formula, symmetry, system, method, remark, result, expt.
Pb7SnTe8, Fm-3m, -, r2SCAN+rVV10, -, bulk modulus B_0 45 GPa, -
LiP, "P2_1/c, no. 14", -, r2SCAN meta-GGA, -, mean atomic volume 15.7 Å³/atom, volume 15.58 Å³/atom (diffraction)
Sc2MnO4, "Fd-3m, no. 227", -, r2SCAN+U, -, shear modulus G 68 GPa; Young's modulus 179 GPa, -
AlGeP, "P3m1, no. 156", -, r2SCAN meta-GGA, -, shear modulus G 53 GPa; Young's modulus 130 GPa, -
Li4O3H3Br, "P2_1/m, no. 11", -, HSE06 hybrid DFT, -, calculated energy band gap 6.12 eV, -
Ca2SrO3, "Immm, no. 71", -, HSE06 hybrid DFT, -, calculated energy band gap 5.06 eV, -
Al2PbSb2O7, "R32, no. 155", (0001) facet, r2SCAN meta-GGA, may be polar, E_surf 1.46 J/m^2, -
Hf3GeO8, "I-42m, no. 121", -, "r2SCAN+rVV10, harmonic", -, "frequency of the lowest-lying optic mode at the Brillouin-zone centre (r²SCAN, imaginary taken as negative) 93 cm^-1; r2SCAN frequency of the highest-lying Γ phonon before the LO-TO correction 776 cm^-1; lowest wavenumber of the cell-doubling phonons calculated with r2SCAN (negative if imaginary) 32 cm^-1; frequency of the most unstable phonon mode from r2SCAN (negative, or 0 if all modes are stable) 0 cm^-1; highest r2SCAN phonon frequency 810 cm^-1; phonon DOS centroid (r2SCAN) 390 cm^-1", -
LiRb2Sb, "Cmcm, no. 63", -, HSE06 hybrid DFT, -, calculated energy band gap 1.38 eV, -
CuRh2Ba, "R-3m, no. 166", -, the RPA on the bulk modulus (on r2SCAN's orbitals), -, B_0 (RPA) 102 GPa, -
RuHf6Sb2, "P-62m, no. 189", (10-10) facet, r2SCAN meta-GGA, -, work function Φ 3.93 eV, -
IrMoSi, "Pnma, no. 62", -, r2SCAN meta-GGA, -, max. atomic moment 0.61 Bohr magnetons; μ_0M_s 0.00 T; magnitude of the spin polarisation of the Fermi-level density of states 0.00 %; E(lowest non-FM order) − E(FM) -10 meV per magnetic atom, -
Rh5Mg2GeB2, "P4/mbm, no. 127", -, the RPA on a reaction (on r2SCAN's orbitals), -, RPA reaction energy for releasing solid Mg 1.80 eV per Mg atom, -
Mg2Pt3O8, R-3m, -, HSE06 hybrid DFT, -, calculated minimum direct band gap 3.57 eV, -
SrNaP, "P-62m, no. 189", -, r2SCAN meta-GGA, -, mass density 3.09 g/cc; energy relative to competing phases -81 meV per atom; E_coh per atom 3.07 eV/atom, -
FeMnB3, "Cmcm, no. 63", -, "PBEsol+DMFT at 600 K with a fixed double counting, paramagnetic", -, DMFT gap in the paramagnetic phase 0.0 eV; largest single-axis instantaneous local moment from dynamical mean-field theory 2.31 Bohr magnetons; largest screened local moment along one axis from paramagnetic DMFT 1.47 Bohr magnetons, -
ZnNaAs, "P4/nmm, no. 129", -, r2SCAN meta-GGA, -, shear modulus G 25 GPa; Young's modulus 64 GPa, -
pyrochlore Ti2La2O7, -, (331) facet, r2SCAN meta-GGA, -, E_surf 1.00 J/m^2, -
Mn5SiC, "Cmcm, no. 63", -, r2SCAN meta-GGA, -, shear modulus G 97 GPa; Young's modulus 235 GPa, -
rock-salt ThN, Fm-3m, -, r2SCAN meta-GGA, -, calculated energy band gap 0.00 eV, -
LaPS, "Pnma, no. 62", -, "a photovoltaic cell's simulation (drift-diffusion, with HSE06's gap and AMSET on r2SCAN's bands)", -, PCE under a 520 nm laser 7.5 %; PV cell fill factor under monochromatic laser light at 520 nm 62 %; short-circuit current per unit incident power under 520 nm laser illumination 395 mA/W; V_oc under 520 nm laser irradiation 0.31 V, -
SnPbS2, "Pmc2_1, no. 26", -, r2SCAN+rVV10, -, shear modulus G 22 GPa; Young's modulus 54 GPa, -
ZnAg2SiTe4, "I-4, no. 82", -, r2SCAN meta-GGA, -, bulk modulus B_0 47 GPa, -
Er4CuS3, Cmmm, (010) surface, r2SCAN meta-GGA, -, E_surf 0.84 J/m^2, -